DFT results

Q: What does r²SCAN give for Au2 C1 Ta2 (R-3m, no. 166)?
A: The atomic volume is 15 Å³/atom.

Task: estimate the r²SCAN result for Fe4 Ga1 Ir2 Sn1 (P-4m2, no. 115).
Answer: atomic volume 14 Å³/atom

Q: What does PET-OMat-S (machine-learned potential) give for Cd3 Mg3 S4 Se2 (P3m1, no. 156) (ε_biax = -3% in the (0001) plane)?
A: The atomic volume is 25 Å³/atom.

Q: What does HSE06 give for ordered CdSe0.125S0.375Te0.5 (Pm, no. 6)?
A: The atomic volume is 31 Å³/atom.

Task: estimate the PET-OMat-S (machine-learned potential) result for Ga2 Mo1 (P6222, no. 180) (ε_biax = -1.5% in the (0001) plane).
Answer: atomic volume 18 Å³/atom

Q: What does MACE-MPA-0 (machine-learned potential) give for ordered Mg0.25Cd0.25Zn0.5O (R3m, no. 160) (ε_biax = +1% in the (11-20) plane)?
A: The atomic volume is 14 Å³/atom.

Q: What does r²SCAN give for Ba3Mg6Pt3Ag2Au (Fmm2) (-3% biaxial strain in the (010) plane)?
A: The atomic volume is 24 Å³/atom.

Q: What does SevenNet-l3i5 (machine-learned potential) give for Ta5Nb3 (P4/mmm) (-0.75% biaxial strain in the (001) plane)?
A: The atomic volume is 18 Å³/atom.

Task: estimate the PBEsol result for ZnGeTe2 (P4/mmm).
Answer: atomic volume 24 Å³/atom

Task: estimate the r²SCAN result for Ge2 Ir2 U1 (I4/mmm, no. 139) (remark: not the ground state).
Answer: atomic volume 18 Å³/atom

Task: estimate the r²SCAN result for vacancy-ordered double perovskite Cs2TeCl6 (Fm-3m, no. 225).
Answer: atomic volume 33 Å³/atom
Measurements on it find a volume of 31.69 Å³/atom (diffraction).

Q: What does LDA+SOC give for Zr4Au4AlGa3 (P-43m) (+3% uniaxial strain along [001])?
A: The atomic volume is 20 Å³/atom.

Task: estimate the PET-OMat-S (machine-learned potential) result for BaSrRu2O6 (Imm2) (+0.75% uniaxial strain along [001]).
Answer: atomic volume 13 Å³/atom

Task: estimate the r2SCAN+rVV10 result for Ba4 O7 Ru2 S1 (C2/m, no. 12).
Answer: atomic volume 16 Å³/atom

Task: estimate the PBEsol result for Co2 Fe2 Mn1 Pd1 (P4mm, no. 99) (remark: doubtful: it relaxed to a cell whose proportions differ from the given one's by over 8%).
Answer: atomic volume 12 Å³/atom

Task: estimate the HSE06 result for CaPtPd2 (P4/mmm).
Answer: atomic volume 17 Å³/atom

Task: estimate the PBEsol result for Bi1 Gd4 S4 Sb1 (P4/mmm, no. 123).
Answer: atomic volume 26 Å³/atom

Q: What does PBEsol give for Ag1 Cu4 In3 (P3m1, no. 156)?
A: The atomic volume is 17 Å³/atom.

Task: estimate the MACE-MPA-0+D3(BJ) (machine-learned potential) result for Cs2 S1 Sr2 Te2 (C2/m, no. 12).
Answer: atomic volume 46 Å³/atom

Q: What does PBEsol+D3(BJ) give for Cd1 Cl1 I1 (C2/m, no. 12)?
A: The atomic volume is 28 Å³/atom.

Task: estimate the PBEsol result for Pt8 Sn1 (I4/mmm, no. 139) (ε_biax = +1.6% in the (110) plane).
Answer: atomic volume 16 Å³/atom

Task: estimate the MACE-MPA-0 (machine-learned potential) result for Hf1 Ni5 Y4 (P4/mmm, no. 123).
Answer: atomic volume 19 Å³/atom

Task: estimate the PET-OMAD-S (machine-learned potential) result for Be4 Mg1 S1 Se4 (R3m, no. 160) (ε_biax = +3% in the (10-10) plane).
Answer: atomic volume 19 Å³/atom

Task: estimate the MS2 result for Ir7Hg (Fm-3m) (-1.5% biaxial strain in the (111) plane).
Answer: atomic volume 14 Å³/atom

Q: What does PET-OMat-S (machine-learned potential) give for Cr3 V5 (P4/mmm, no. 123) (+1% uniaxial strain parallel to [110])?
A: The atomic volume is 13 Å³/atom.

Q: What does PET-OMat-S (machine-learned potential) give for ordered Cs0.5Rb0.5CaSb (P4mm, no. 99)?
A: The atomic volume is 43 Å³/atom.

Q: What does SCAN give for B1 N2 Sc1 (R3m, no. 160)?
A: The atomic volume is 10 Å³/atom.

Task: estimate the PET-OMAD-S+D3(BJ) (machine-learned potential) result for C13H10N4Te5 (C2, no. 5) (ε_biax = -0.75% in the (010) plane) (remark: doubtful: it relaxed to a cell whose proportions differ from the given one's by over 8%).
Answer: atomic volume 13 Å³/atom

Q: What does PET-OMAD-S (machine-learned potential) give for Zr3TiC2Sn2 (P3m1)?
A: The atomic volume is 17 Å³/atom.

Task: estimate the PBEsol result for Co4 Ir1 Ni2 (R3m, no. 160).
Answer: atomic volume 11 Å³/atom

Q: What does r²SCAN give for pavonite (AgBi3S5) (ε_biax = +1.5% in the (100) plane)?
A: The atomic volume is 25 Å³/atom.
As measured, unstrained AgBi3S5 (C2/m) has a volume of 24.46 Å³/atom (diffraction).

Task: estimate the PBEsol result for Nb4 O5 (P42/nmc, no. 137) (ε_biax = +2.4% in the (100) plane).
Answer: atomic volume 12 Å³/atom
When unstrained Nb4 O5 (P42/nmc) is measured, the volume is 11.83 Å³/atom (diffraction).